{"compound": "Bi₂O₂Se", "space_group": "I4/mmm", "system": "P = 2.5 GPa", "method": "PET-OMAD-S (machine-learned potential)", "average lattice thermal conductivity at 300 K [W/m-K]": 3.594, "300 K lattice thermal conductivity (LTC) transverse to the c axis [W/m-K]": 4.340, "c-axis lattice thermal conductivity at 300 K [W/m-K]": 2.102, "direction-averaged lattice contribution to the thermal conductivity at 300 K with every element isotopically pure [W/m-K]": 3.636, "measured": "Bi2O2Se (I4/mmm) at ambient pressure: thermal conductivity = 1 W/(m K) (polycrystal, 295 K, measured total); Bi2O2Se (I4/mmm) at ambient pressure: thermal conductivity = 1.74 W/(m K) (single crystal, in the basal plane, 300 K, frequency-domain thermoreflectance), thermal conductivity = 0.92 W/(m K) (single crystal, along c, 300 K, frequency-domain thermoreflectance)"}
{"compound": "CaCd2Sb2", "space_group": "P-3m1", "system": "at 4 GPa", "method": "PET-OMAD-S (machine-learned potential)", "remark": "doubtful", "average lattice thermal conductivity at 300 K [W/m-K]": 1.841, "300 K lattice thermal conductivity (LTC) transverse to the c axis [W/m-K]": 1.928, "c-axis lattice thermal conductivity at 300 K [W/m-K]": 1.669, "direction-averaged lattice contribution to the thermal conductivity at 300 K with every element isotopically pure [W/m-K]": 1.849, "measured": "CaCd2Sb2 (P-3m1) at ambient pressure: thermal conductivity = 1.06 W/(m K) (295 K, less the electrons' part, measured total less a negligible Wiedemann-Franz part)"}
{"compound": "Al₂BPAs₂", "space_group": "P3m1", "system": "P = 3 GPa", "method": "PET-MAD-S 1.6 (machine-learned potential)", "average lattice thermal conductivity at 300 K [W/m-K]": 25.74, "300 K lattice thermal conductivity (LTC) transverse to the c axis [W/m-K]": 24.57, "c-axis lattice thermal conductivity at 300 K [W/m-K]": 28.09, "direction-averaged lattice contribution to the thermal conductivity at 300 K with every element isotopically pure [W/m-K]": 25.79}
{"compound": "tetragonal LaVO4", "space_group": "I41/amd", "system": "+2% uniaxial strain along [001]", "method": "PET-OMAD-S+D3(BJ) (machine-learned potential)", "average lattice thermal conductivity at 300 K [W/m-K]": 2.995, "300 K lattice thermal conductivity (LTC) transverse to the c axis [W/m-K]": 2.496, "c-axis lattice thermal conductivity at 300 K [W/m-K]": 3.995, "direction-averaged lattice contribution to the thermal conductivity at 300 K with every element isotopically pure [W/m-K]": 2.998}
{"compound": "Li₂WO₄", "space_group": "Fd-3m", "method": "PET-MAD-S 1.6 (machine-learned potential)", "average lattice thermal conductivity at 300 K [W/m-K]": 1.812, "direction-averaged lattice contribution to the thermal conductivity at 300 K with every element isotopically pure [W/m-K]": 1.829}
{"compound": "KLiTlSb", "space_group": "R3m", "method": "r²SCAN", "average lattice thermal conductivity at 300 K [W/m-K]": 0.638, "300 K lattice thermal conductivity (LTC) transverse to the c axis [W/m-K]": 0.778, "c-axis lattice thermal conductivity at 300 K [W/m-K]": 0.360, "direction-averaged lattice contribution to the thermal conductivity at 300 K with every element isotopically pure [W/m-K]": 0.644}
{"compound": "ordered Zn₀.₂₅Hg₀.₇₅Se₀.₂₅Te₀.₇₅", "space_group": "R3m", "method": "GGA-PBEsol", "remark": "doubtful", "average lattice thermal conductivity at 300 K [W/m-K]": 0.732, "direction-averaged lattice contribution to the thermal conductivity at 300 K with every element isotopically pure [W/m-K]": 0.734}
{"compound": "ordered Cd₀.₂₅Zn₀.₇₅Se", "space_group": "Pmm2", "method": "PET-OMat-S+D3(BJ) (machine-learned potential)", "average lattice thermal conductivity at 300 K [W/m-K]": 7.145, "direction-averaged lattice contribution to the thermal conductivity at 300 K with every element isotopically pure [W/m-K]": 7.357}
{"compound": "ordered Mg₀.₅Zn₀.₅O", "space_group": "I4₁/amd", "system": "-1.6% strain applied along the [001] axis", "method": "PET-MAD-S 1.6 (machine-learned potential)", "average lattice thermal conductivity at 300 K [W/m-K]": 15.03, "300 K lattice thermal conductivity (LTC) transverse to the c axis [W/m-K]": 14.66, "c-axis lattice thermal conductivity at 300 K [W/m-K]": 15.77, "direction-averaged lattice contribution to the thermal conductivity at 300 K with every element isotopically pure [W/m-K]": 15.23}
{"compound": "ordered Mg₀.₅Zn₀.₅S₀.₅Se₀.₅", "space_group": "P6₃mc", "system": "P = 4 GPa", "method": "PET-OMat-S (machine-learned potential)", "average lattice thermal conductivity at 300 K [W/m-K]": 10.21, "300 K lattice thermal conductivity (LTC) transverse to the c axis [W/m-K]": 11.89, "c-axis lattice thermal conductivity at 300 K [W/m-K]": 6.846, "direction-averaged lattice contribution to the thermal conductivity at 300 K with every element isotopically pure [W/m-K]": 10.61}
{"compound": "MgTe", "space_group": "R3m", "method": "PET-MAD-S 1.6+D3(BJ) (machine-learned potential)", "average lattice thermal conductivity at 300 K [W/m-K]": 10.68, "300 K lattice thermal conductivity (LTC) transverse to the c axis [W/m-K]": 10.76, "c-axis lattice thermal conductivity at 300 K [W/m-K]": 10.52, "direction-averaged lattice contribution to the thermal conductivity at 300 K with every element isotopically pure [W/m-K]": 11.07}
{"compound": "ordered Ga₀.₅Al₀.₅P", "space_group": "P-4m2", "system": "-0.5% isotropic strain within the (001) plane", "method": "PET-OMAD-S (machine-learned potential)", "average lattice thermal conductivity at 300 K [W/m-K]": 43.67, "300 K lattice thermal conductivity (LTC) transverse to the c axis [W/m-K]": 45.83, "c-axis lattice thermal conductivity at 300 K [W/m-K]": 39.35, "direction-averaged lattice contribution to the thermal conductivity at 300 K with every element isotopically pure [W/m-K]": 44.61}
{"compound": "BeZn₄Se₅", "space_group": "I-4", "method": "r²SCAN", "remark": "doubtful", "average lattice thermal conductivity at 300 K [W/m-K]": 13.66, "c-axis lattice thermal conductivity at 300 K [W/m-K]": 13.65, "direction-averaged lattice contribution to the thermal conductivity at 300 K with every element isotopically pure [W/m-K]": 14.37}
{"compound": "Ga8As5Sb3", "space_group": "R3m", "method": "PET-OMAD-S (machine-learned potential)", "average lattice thermal conductivity at 300 K [W/m-K]": 13.85, "300 K lattice thermal conductivity (LTC) transverse to the c axis [W/m-K]": 15.65, "c-axis lattice thermal conductivity at 300 K [W/m-K]": 10.25, "direction-averaged lattice contribution to the thermal conductivity at 300 K with every element isotopically pure [W/m-K]": 14.05}
{"compound": "GaAl3N4", "space_group": "R3m", "system": "at 12 GPa", "method": "PET-OMAD-S (machine-learned potential)", "average lattice thermal conductivity at 300 K [W/m-K]": 158.7, "300 K lattice thermal conductivity (LTC) transverse to the c axis [W/m-K]": 202.1, "direction-averaged lattice contribution to the thermal conductivity at 300 K with every element isotopically pure [W/m-K]": 166.4}
{"compound": "zircon-type ZrSiO₄", "method": "GGA-PBEsol", "average lattice thermal conductivity at 300 K [W/m-K]": 21.27, "300 K lattice thermal conductivity (LTC) transverse to the c axis [W/m-K]": 20.21, "c-axis lattice thermal conductivity at 300 K [W/m-K]": 23.38, "direction-averaged lattice contribution to the thermal conductivity at 300 K with every element isotopically pure [W/m-K]": 21.67, "measured": "thermal conductivity = 5.02 W/(m K) (zircon, ceramic, 298 K), thermal conductivity = 0.0401 W/(cm K) (zircon, single crystal, in the basal plane, 318.7 K, natural crystal with some impurity), thermal conductivity = 4.05 W/(m K) (zircon, single crystal, along c, 311 K, natural mineral, high vacuum apparatus)"}
{"compound": "BeZn₂Te₃", "space_group": "Cmc2₁", "method": "PET-OMat-S+D3(BJ) (machine-learned potential)", "average lattice thermal conductivity at 300 K [W/m-K]": 13.16, "direction-averaged lattice contribution to the thermal conductivity at 300 K with every element isotopically pure [W/m-K]": 13.71}
{"compound": "zinc-blende GaN", "space_group": "F-43m", "method": "r²SCAN", "average lattice thermal conductivity at 300 K [W/m-K]": 212.9, "direction-averaged lattice contribution to the thermal conductivity at 300 K with every element isotopically pure [W/m-K]": 304.7, "measured": "GaN (P63mc): thermal conductivity = 1.95 W/(cm K), or 195 W/(m K)"}
{"compound": "WSTe", "space_group": "R3m", "system": "P = 2 GPa", "method": "PET-MAD-S 1.6+D3(BJ) (machine-learned potential)", "average lattice thermal conductivity at 300 K [W/m-K]": 22.64, "300 K lattice thermal conductivity (LTC) transverse to the c axis [W/m-K]": 32.32, "c-axis lattice thermal conductivity at 300 K [W/m-K]": 3.267, "direction-averaged lattice contribution to the thermal conductivity at 300 K with every element isotopically pure [W/m-K]": 23.82}
{"compound": "ordered Ga₀.₅Al₀.₅As", "space_group": "P3m1", "system": "+1.5% isotropic strain within the (0001) plane", "method": "PET-MAD-S 1.6 (machine-learned potential)", "average lattice thermal conductivity at 300 K [W/m-K]": 39.41, "300 K lattice thermal conductivity (LTC) transverse to the c axis [W/m-K]": 42.33, "c-axis lattice thermal conductivity at 300 K [W/m-K]": 33.59, "direction-averaged lattice contribution to the thermal conductivity at 300 K with every element isotopically pure [W/m-K]": 40.22, "measured": "unstrained Ga0.5Al0.5As (alloy, F-43m): thermal conductivity = 11 W/(m K) (alloy)"}
{"compound": "ordered Zn₀.₅Cd₀.₅Ga₂O₄", "space_group": "F-43m", "method": "r²SCAN", "average lattice thermal conductivity at 300 K [W/m-K]": 10.87, "direction-averaged lattice contribution to the thermal conductivity at 300 K with every element isotopically pure [W/m-K]": 10.99}
{"compound": "ordered Ga₀.₅Al₀.₅As₀.₅Sb₀.₅", "space_group": "Pmm2", "system": "-1% isotropic strain within the (001) plane", "method": "PET-OMAD-S (machine-learned potential)", "average lattice thermal conductivity at 300 K [W/m-K]": 29.12, "direction-averaged lattice contribution to the thermal conductivity at 300 K with every element isotopically pure [W/m-K]": 29.55}
{"compound": "Ga₃N₂P", "space_group": "P31m", "method": "PET-OMat-S (machine-learned potential)", "average lattice thermal conductivity at 300 K [W/m-K]": 31.32, "300 K lattice thermal conductivity (LTC) transverse to the c axis [W/m-K]": 29.24, "c-axis lattice thermal conductivity at 300 K [W/m-K]": 35.46, "direction-averaged lattice contribution to the thermal conductivity at 300 K with every element isotopically pure [W/m-K]": 32.32}
{"compound": "SnGeSi4", "space_group": "I-4m2", "system": "+2.4% shear strain between [110] and [001]", "method": "PET-OMAD-S (machine-learned potential)", "average lattice thermal conductivity at 300 K [W/m-K]": 26.58, "300 K lattice thermal conductivity (LTC) transverse to the c axis [W/m-K]": 30.85, "c-axis lattice thermal conductivity at 300 K [W/m-K]": 18.04, "direction-averaged lattice contribution to the thermal conductivity at 300 K with every element isotopically pure [W/m-K]": 29.14}
{"compound": "o-HfO₂", "space_group": "Pca2₁", "method": "PET-MAD-S 1.6 (machine-learned potential)", "average lattice thermal conductivity at 300 K [W/m-K]": 11.36, "direction-averaged lattice contribution to the thermal conductivity at 300 K with every element isotopically pure [W/m-K]": 11.40, "measured": "HfO2 (phase not stated): thermal conductivity = 1.67 W/(m K) (311 K)"}
{"compound": "ordered Ge₀.₂₅Si₀.₇₅O₂", "space_group": "Pmmm", "method": "PET-OMat-S (machine-learned potential)", "average lattice thermal conductivity at 300 K [W/m-K]": 41.38, "direction-averaged lattice contribution to the thermal conductivity at 300 K with every element isotopically pure [W/m-K]": 42.59}
{"compound": "YScAlN₃", "space_group": "P3m1", "system": "-2% strain applied along the [0001] axis", "method": "PET-OMat-S (machine-learned potential)", "average lattice thermal conductivity at 300 K [W/m-K]": 7.434, "300 K lattice thermal conductivity (LTC) transverse to the c axis [W/m-K]": 7.250, "c-axis lattice thermal conductivity at 300 K [W/m-K]": 7.803, "direction-averaged lattice contribution to the thermal conductivity at 300 K with every element isotopically pure [W/m-K]": 7.435}
{"compound": "ordered Zr₀.₅Ti₀.₅GeO₄", "space_group": "Immm", "method": "PET-OMAD-S (machine-learned potential)", "average lattice thermal conductivity at 300 K [W/m-K]": 9.988, "direction-averaged lattice contribution to the thermal conductivity at 300 K with every element isotopically pure [W/m-K]": 10.12}
{"compound": "AlSiS", "space_group": "R-3m", "system": "at 4 GPa", "method": "PET-OMAD-S+D3(BJ) (machine-learned potential)", "average lattice thermal conductivity at 300 K [W/m-K]": 14.87, "300 K lattice thermal conductivity (LTC) transverse to the c axis [W/m-K]": 18.88, "c-axis lattice thermal conductivity at 300 K [W/m-K]": 6.851, "direction-averaged lattice contribution to the thermal conductivity at 300 K with every element isotopically pure [W/m-K]": 15.01}
{"compound": "ordered SrS₀.₅Se₀.₅", "space_group": "R3m", "method": "PET-OMat-S+D3(BJ) (machine-learned potential)", "average lattice thermal conductivity at 300 K [W/m-K]": 4.926, "300 K lattice thermal conductivity (LTC) transverse to the c axis [W/m-K]": 4.875, "c-axis lattice thermal conductivity at 300 K [W/m-K]": 5.027, "direction-averaged lattice contribution to the thermal conductivity at 300 K with every element isotopically pure [W/m-K]": 5.005}
{"compound": "SnGe₂STe₂", "space_group": "P3m1", "system": "P = 2 GPa", "method": "PET-OMAD-S (machine-learned potential)", "average lattice thermal conductivity at 300 K [W/m-K]": 1.688, "300 K lattice thermal conductivity (LTC) transverse to the c axis [W/m-K]": 1.644, "c-axis lattice thermal conductivity at 300 K [W/m-K]": 1.774, "direction-averaged lattice contribution to the thermal conductivity at 300 K with every element isotopically pure [W/m-K]": 1.697}
{"compound": "CdHgZnSe3", "space_group": "Imm2", "method": "r²SCAN", "remark": "doubtful: two programs disagree under PBEsol", "average lattice thermal conductivity at 300 K [W/m-K]": 1.250, "direction-averaged lattice contribution to the thermal conductivity at 300 K with every element isotopically pure [W/m-K]": 1.261}